First-principles data

In2Al2PSb3 (R3m), in the In2Al2AsSb3 lattice; r²SCAN; density of states within about 0.2 eV of the Fermi energy: 0.029 states/eV per atom
Co3Ag (Pmmm), biaxially strained by +3% in the (001) plane; r²SCAN; calculated bandgap energy: 0.00 eV
HgZnSTe (P3m1); Stillinger-Weber (force field); elastic tensor component C44: 21.65 GPa; ν_VRH: 0.336; aggregate compressional wave velocity VP: 3.809 km/s; vt (polycrystal): 1.893 km/s; θD from elastic constants: 211.8 K
TaNb3As2P2 (Cm), -2.4% uniaxial strain along [010], other dimensions held; PET-OMat-S (machine-learned potential); frequency of the lowest Γ-point optical mode (negative values denote imaginary frequencies): 121.3 cm⁻¹
PtPd2Ni5Si8 (Pm), biaxially strained by -4.5% in the (100) plane; PBEsol; distance from platinum to the furthest atom in its first coordination sphere: 2.880 Å; εzz (z normal to the (100) plane): 5.364 %
InP (P63/mmc); PBE; average volume per atom: 21.6 Å^3/atom [observed: InP (F-43m): volume 25.41 Å³/atom (diffraction)]
2H-SiC, input structure: wurtzite (B4); PBE; GH: 184.2 GPa; aggregate Young's modulus Y (VRH): 429.2 GPa; ΔE relative to Imm2: -362.4 meV atom⁻¹ [observed: SiC (phase not stated): shear modulus 200 GPa (ceramic); SiC (α, P63mc): Young's modulus 400 GPa (ceramic, sintered)]
CoNi3Si8 (Cmmm), [010] axis strained uniaxially by +3%; PET-MAD-S 1.6 (machine-learned potential); E_strain: 5.964 meV atom⁻¹; uniaxial tensile stress (negative in compression): 4.879 GPa